PET-OMat-S (machine-learned potential) run on orthorhombic KLuSeTe (Pmm2) (remark: without LO-TO splitting) finished: top optical phonon = 174 cm-1
PET-OMat-S (machine-learned potential) run on monoclinic As2H2Ni2O10Pb (C2/m) (remark: not the ground state) finished: shear modulus (Hill average) = 35.38 GPa, Young's modulus (Hill average) = 92.00 GPa, Poisson's ratio (Hill average) = 0.300, longitudinal speed of sound in a polycrystal = 4.785 km/s, transverse speed of sound in a polycrystal = 2.558 km/s, elastic Debye temperature = 376.9 K
GGA-PBEsol run on trigonal AgCl2Cu (P3m1), with the lattice vectors of AgCuBr2 finished: mean distance to the nearest neighbour = 2.452 Å, mean distance from the Cl site to its 4 nearest neighbours = 2.548 Å
r²SCAN run on orthorhombic MnPd2Ru (Pmmm) (remark: not the ground state; doubtful) finished: density of states within about 0.2 eV of the Fermi level = 0.866 states/eV per atom, mean Fermi velocity = 3.327 10⁵ m/s, spin polarisation near the Fermi level = 14.88 %, largest spin moment on one atom = 4.057 μB
GGA-PBEsol run on double perovskite La2MgO6Ti, -1.6% [100] uniaxial strain finished: lattice constant a = 5.436 Å, lattice constant b = 5.605 Å, lattice constant c = 9.551 Å, density = 6.183 g/cm³, mean distance to the nearest neighbour = 2.048 Å, shortest distance from La to its first shell of neighbours = 2.373 Å; vs experiment: La2MgO6Ti (P21/c): a = 5.564 Å (powder XRD, on the paper's own axes)
r²SCAN run on 3R-MoSSe (R3m), +1% uniaxial strain along [11-20] finished: hole mass (harmonic mean over directions) = 0.706 m_e
LDA run on monoclinic MnTe2Zn (Cm) finished: net moment = 0.00 μB/atom
GGA-PBEsol run on rhombohedral MnS (R-3m), -2.4% (0001) biaxial strain finished: volume = 15.6 Å³/atom; vs experiment: unstrained MnS (F-43m): volume 21.95 Å³/atom (diffraction)
GGA-PBE run on monoclinic NbO8TiW2 (P2/m) finished: density of states within about 0.4 eV of the Fermi level = 0.486 states/eV per atom
MACE-MPA-0 (machine-learned potential) run on CdSeSiTe2, 2D sheet, uniaxial strain of -0.5% in the sheet plane, transverse to the shortest primitive vector finished: energy relative to the unstrained cell = -1.466 meV/atom, uniaxial stress, positive in tension = -0.390 N/m
LDA run on tetragonal GeN8Si3Zn4 (P-4) finished: volume = 10.3 Å³/atom
PET-MAD-S 1.6+D3(BJ) (machine-learned potential) run on trigonal PtS2 (P-3m1), -1.6% (0001) biaxial strain (remark: doubtful: it relaxed to a cell whose proportions differ from the given one's by over 8%) finished: lowest optical phonon at the zone centre (negative if imaginary) = 305.4 cm⁻¹